Calculations on rhombohedral LaCdPS [R-3m] (shear strain of +5.4% between the [0001] and [1-100] directions) with HSE12 yield a computed E_gap of 1.55 eV. With M06-SX, we obtain for orthorhombic HfTe5 (hafnium pentatelluride) [Cmcm] (cell parameters taken from CrTe5) a computed E_gap of 0.00 eV. As measured, unstrained HfTe5 (Cmcm) has a band gap of 0.03 eV (single crystal, 185 K, ARPES). Calculations on AuCl3 [P21/c] (at 2 GPa) with MGGAC yield a computed E_gap of 1.61 eV. Calculations on monoclinic CsInSe3 [Cc] with HSE06 yield a computed E_gap of 2.64 eV. With DSH, we obtain for orthorhombic C2H6Br5SeTa [Cmc2_1] a computed E_gap of 4.04 eV. With vdW-DF2, we obtain for Ba2AuZn2Sb3 [P63/mmc] (at 0.5 GPa) a computed E_gap of 0.00 eV. With B1WC, we obtain for orthorhombic ordered Cs0.75Na0.25Te [Immm] (uniaxial [001] strain of -1.6%) a computed E_gap of 1.18 eV. Calculations on Cu4Se3 [I41/amd] with r²SCAN yield a computed E_gap of 0.00 eV. With HSE06+D3(BJ), we obtain for rhombohedral Ti3Se5Te [R3] (cell parameters taken from Hf3Se5Te) a computed E_gap of 0.56 eV. With HSE06, we obtain for Cu3Au-type Pt3Sn a computed E_gap of 0.00 eV. With HSE06, we obtain for LiNbO3-type zinc metagermanate [R3c] a computed E_gap of 3.70 eV. With BLYP, we obtain for tetragonal Fe5WSi4 [P4/mmm] a computed E_gap of 0.00 eV. Calculations on tetragonal ordered HgS0.25Se0.5Te0.25 [P-4m2] (cell parameters taken from Cd4SSe2Te) with HSE06 (remark: doubtful: the k-mesh, or the interpolation on it, may be too coarse) yield a computed E_gap of 0.16 eV. With rev-vdW-DF2, we obtain for hexagonal ordered W0.5Mo0.5Se2 [P-6m2] (P-6m2 configuration, 50% heteroatomic pairs) a computed E_gap of 0.88 eV. In the lab, W0.5Mo0.5Se2 (monolayer, P63/mmc) shows an optical gap of 1.57 eV (monolayer, 300 K, photoluminescence). With PBEsol, we obtain for tetragonal BaAg2GeSe4 [I-42m] a computed E_gap of 0.00 eV. In experiments on BaAg2GeSe4 (orthorhombic, I222), the band gap is 1.57 eV. With QSGW, we obtain for cubic Cs2LiNF6 [Fm-3m] (at p = 6 GPa) a computed E_gap of 6.04 eV.